First-principles data

hexagonal Al₃Ni₂La [#191]
functional: hybrid DFT (HSE06)
volume: 16.8 Å³ per atom
experiment: Al3Ni2La (Cmcm): volume 17.06 Å³/atom (diffraction)

rhombohedral TaSc₂LiO₆ [#146]
functional: r²SCAN+D3(BJ)
remark: doubtful
effective mass of electrons: 3.20 mₑ

trigonal CuAu₂Pt₃ [#164], -1.5% strain along [11̄00], no Poisson relaxation
functional: DFT (PBEsol)
D(E) averaged from about 0.2 eV below to about 0.2 eV above EF: 0.529 states/eV per atom
total energy per atom referenced to zero strain: 3.991 meV/atom
uniaxial stress (tension positive): -5.872 GPa

BaSrAl2Ga2O8 [P-3]
functional: r²SCAN+D4
volume: 13.9 Å³ per atom

ε-InAu₃, -2% [001] uniaxial strain
functional: DFT (r2SCAN)
remark: doubtful: the k-mesh, or the interpolation on it, may be too coarse
total energy per atom referenced to zero strain: 1.876 meV/atom
uniaxial stress (tension positive): -1.188 GPa

CaGa3Ge [Cm]
functional: vdW-DF-cx
D(E) averaged from about 0.2 eV below to about 0.2 eV above EF: 0.284 states/eV per atom

tetragonal Al₂CuPd [#123]
functional: DFT (r2SCAN)
D(E) averaged from about 0.2 eV below to about 0.2 eV above EF: 0.189 states/eV per atom
average vF: 11.95 10⁵ m/s
intraband plasma frequency ωp (isotropic average): 7.338 eV
intraband plasma frequency ωp (E ∥ ab): 7.415 eV
Drude plasma energy ħω_p along the c axis: 7.182 eV
orientationally averaged ρλ figure of merit: 10.98 10⁻¹⁶ Ω m²

monoclinic AlScYN₃ [#12]
functional: hybrid DFT (HSE06)
volume: 11.4 Å³ per atom

cubic lanthanum dihydride
functional: hybrid DFT (HSE06)
remark: doubtful: it includes the strain energy of another functional's geometry
ΔHf: -0.74 eV atom⁻¹
experiment: formation enthalpy -48.3 kcal/mol, or -0.698 eV/atom (298 K)

cubic SnInLaY [#216]
functional: DFT (PBEsol)
remark: without LO-TO splitting
top zone-centre optical mode: 123 cm^-1

C49 zirconium disilicide
functional: PET-OMAD-S (machine-learned potential)
volume: 16.3 Å³ per atom
experiment: volume 16.71 Å³/atom (diffraction)

Mg2TiSn [P4/mmm]
functional: hybrid DFT (HSE06)
ΔHf: -0.14 eV atom⁻¹